Simulation summary

With r2SCAN+U, we obtain for trigonal As2CoO6 (P-31m, trigonal) a theoretical least direct gap of 3.25 eV. Calculations on monoclinic La2NaO6Sb (P2_1/c, monoclinic) with r2SCAN+U yield a theoretical least direct gap of 4.88 eV. Calculations on triclinic Cs8O35Si6TeTi6Zr4 (P1, triclinic) with DFT-HSE06 yield a theoretical least direct gap of 3.77 eV. Calculations on monoclinic B3SSe2 (C2/m, monoclinic) with DFT-HSE06 yield a theoretical least direct gap of 3.61 eV, a theoretical band gap with spin-orbit coupling of 3.40 eV, a density of 3.37 g/cm³ and an energy above competing phases of 9 meV/atom. With r2SCAN+U, we obtain for orthorhombic Al2O4V (Imma, orthorhombic) a theoretical least direct gap of 1.96 eV. Calculations on orthorhombic F5OSrTa (Pmmn, orthorhombic) with DFT-HSE06 yield a theoretical least direct gap of 6.16 eV and a theoretical band gap with spin-orbit coupling of 6.07 eV. Calculations on kesterite Cu2S4SnZn with DFT-HSE06 yield a theoretical least direct gap of 1.31 eV and a theoretical band gap with spin-orbit coupling of 1.31 eV. With DFT-r2SCAN, we obtain for Ac2HfO5 (Pnma) a theoretical least direct gap of 4.12 eV. With DFT-HSE06, we obtain for BaCa3(O2)4 (P2/c) a theoretical least direct gap of 4.19 eV and a theoretical band gap with spin-orbit coupling of 4.20 eV. With DFT-HSE06, we obtain for LiY2I3 (I4/mmm) a theoretical least direct gap of 1.19 eV. Calculations on monoclinic KN2V (C2/c, monoclinic) with DFT-HSE06 yield a theoretical least direct gap of 1.99 eV. With DFT-HSE06, we obtain for trigonal As2Bi4S3 (P-3m1, trigonal) a theoretical least direct gap of 1.09 eV. Calculations on Cs3KW2S8 (Pbcn) with HSE06+D3 yield a theoretical least direct gap of 2.92 eV, a theoretical band gap with spin-orbit coupling of 2.91 eV, a density of 4.07 g/cm³ and an energy above competing phases of 10 meV/atom. Calculations on orthorhombic AsBaMg2N (Cmcm, orthorhombic) with DFT-r2SCAN yield a theoretical least direct gap of 0.99 eV. With HSEsol, we obtain for RhTaO4 (P2/c) a theoretical least direct gap of 2.94 eV, a theoretical band gap with spin-orbit coupling of 2.92 eV, a density of 8.94 g/cm³ and an energy above competing phases of 29 meV/atom. With DFT-HSE06, we obtain for monoclinic P2PbS6Sn (P2_1, monoclinic) a theoretical least direct gap of 2.63 eV and a theoretical band gap with spin-orbit coupling of 2.34 eV. Calculations on Y3BiO6 (R-3) with DFT-HSE06 yield a theoretical least direct gap of 3.86 eV. Calculations on rhombohedral AlO6Sc3 (R-3, rhombohedral) with DFT-HSE06 yield a theoretical least direct gap of 6.35 eV, a density of 3.91 g/cm³ and an energy above competing phases of -1 meV/atom. Calculations on chalcopyrite GaInP2 (I-42d, tetragonal) with HSE06+D3 yield a theoretical least direct gap of 2.22 eV, a theoretical band gap with spin-orbit coupling of 2.19 eV, a density of 4.64 g/cm³ and an energy above competing phases of 10 meV/atom. When Ga0.5In0.5P (alloy, F-43m) is measured, the band gap is 1.85 eV (direct). When GaInP2 (alloy, F-43m) is measured, the band gap is 1.9 eV (295 K). With DFT-HSE06, we obtain for rhombohedral O3W (R3c, rhombohedral) a theoretical least direct gap of 3.54 eV. Measurements on O3W (P21/c) find a smallest direct gap of 3.5 eV (direct optical gap, photoelectrochemical). Calculations on Mg3ZnO4 (P63mc) with DFT-HSE06 yield a theoretical least direct gap of 4.50 eV, a density of 3.55 g/cm³ and an energy above competing phases of 65 meV/atom. With DFT-HSE06, we obtain for Gd2LuTiO5N (Cmc21) a theoretical least direct gap of 4.41 eV and a theoretical band gap with spin-orbit coupling of 4.25 eV. With r2SCAN+U, we obtain for orthorhombic CrGaMo2O8 (Immm, orthorhombic) a theoretical least direct gap of 1.25 eV. With DFT-HSE06, we obtain for monoclinic Al4CdO7 (C2/c, monoclinic) a theoretical least direct gap of 4.92 eV.